First-principles data

rutile HfO2 [P42/mnm, no. 136] | r2SCAN+D3(BJ)-ATM | GH 108.7 GPa | E_Hill 281.8 GPa | stiffness matrix element C11 286.9 GPa | stiffness matrix element C12 203.7 GPa | stiffness matrix element C13 156.0 GPa [expt.: HfO2 (P21/c): shear modulus = 109.2 GPa (powder, sonic resonance at room temperature), Young's modulus = 283.6 GPa (powder, sonic resonance at room temperature)]
RuCoNiAl [F-43m, no. 216] | PET-OMat-S (machine-learned potential) | GH 64.73 GPa | E_Hill 174.2 GPa | stiffness matrix element C11 215.9 GPa | stiffness matrix element C12 174.3 GPa | stiffness matrix element C44 131.8 GPa | ν (Hill average) 0.346
AgCuIn [Imma, no. 74] | MACE-MPA-0 (machine-learned potential) | GH 20.79 GPa | E_Hill 56.98 GPa
InBNP [P3m1] | GGA-PBEsol (remark: doubtful) | GH 75.58 GPa | E_Hill 191.3 GPa | stiffness matrix element C11 247.5 GPa | stiffness matrix element C12 74.56 GPa | stiffness matrix element C13 55.61 GPa | stiffness matrix element C33 373.1 GPa
MgMnTe2 [Pmn21] | PET-OMat-S+D3(BJ) (machine-learned potential) (remark: not the ground state) | GH 9.91 GPa | E_Hill 27.47 GPa | ν (Hill average) 0.386 | longitudinal sound velocity vl (polycrystalline) 3.494 km/s | shear sound speed (polycrystalline) 1.507 km/s | θD from elastic constants 160.0 K
wurtzite AlAs | LDA | GH 39.39 GPa | E_Hill 100.6 GPa | relative energy vs. the sphalerite-type polymorph 5.08 meV atom⁻¹ [expt.: AlAs (F-43m): shear modulus = 44 GPa, Young's modulus = 116 GPa]
ZrVN2 [P4/mmm, no. 123] | MACE-MPA-0 (machine-learned potential) | GH 100.7 GPa | E_Hill 263.7 GPa | stiffness matrix element C11 364.9 GPa | stiffness matrix element C12 171.3 GPa | stiffness matrix element C13 144.4 GPa | stiffness matrix element C33 421.3 GPa
ZnTe | PBE+D3(BJ) | GH 19.27 GPa | E_Hill 50.92 GPa | stiffness matrix element C11 63.38 GPa | stiffness matrix element C12 39.39 GPa | stiffness matrix element C44 26.48 GPa [expt.: shear modulus = 23 GPa (polycrystal, 298 K), Young's modulus = 64 GPa (zincblende, isotropic polycrystal average), C11 = 71 GPa (sphalerite, single crystal), C12 = 40.78 GPa (cubic, single crystal, 298 K, constant E), C44 = 31.3 GPa (298 K)]
CrFeB8 [C2/m, no. 12] | PET-OMat-S (machine-learned potential) | GH 213.5 GPa | E_Hill 505.8 GPa | ν (Hill average) 0.185 | longitudinal sound velocity vl (polycrystalline) 11.22 km/s | shear sound speed (polycrystalline) 6.975 km/s | θD from elastic constants 1177 K
PdNi3GeSi3 [Pm] | MACE-MPA-0 (machine-learned potential) | GH 64.97 GPa | E_Hill 170.2 GPa
HfSnZr2O6Te2 [Fmm2] | SevenNet-0 (machine-learned potential) | GH 10.48 GPa | E_Hill 28.01 GPa
Co3Ni4Ag [P2/m, no. 10] | EAM (force field) | GH 54.07 GPa | E_Hill 144.5 GPa | ν (Hill average) 0.336 | longitudinal sound velocity vl (polycrystalline) 4.925 km/s | shear sound speed (polycrystalline) 2.445 km/s | θD from elastic constants 357.6 K
WVO4 [Cmmm] | MACE-MPA-0 (machine-learned potential) (remark: doubtful: it relaxed to a cell whose proportions differ from the given one's by over 8%) | GH 75.20 GPa | E_Hill 198.8 GPa | ν (Hill average) 0.322 | longitudinal sound velocity vl (polycrystalline) 6.324 km/s | shear sound speed (polycrystalline) 3.241 km/s | θD from elastic constants 478.1 K
SrBrI [P3m1, no. 156] | rev-vdW-DF2 | GH 6.55 GPa | E_Hill 16.83 GPa | stiffness matrix element C11 29.39 GPa | stiffness matrix element C12 8.62 GPa | stiffness matrix element C13 8.16 GPa
NaLaZr2O6 [P4/mmm, no. 123], at 12 GPa | GGA-PBE | GH 74.06 GPa | E_Hill 198.4 GPa | stiffness matrix element C11 361.9 GPa | stiffness matrix element C12 94.68 GPa | stiffness matrix element C13 137.9 GPa
ZrWSe2S2 [P3m1, no. 156] | GFN1-xTB (tight binding) (remark: doubtful: it relaxed to a cell whose proportions differ from the given one's by over 8%) | GH 23.00 GPa | E_Hill 60.41 GPa | stiffness matrix element C11 136.3 GPa | stiffness matrix element C12 50.52 GPa | stiffness matrix element C13 18.06 GPa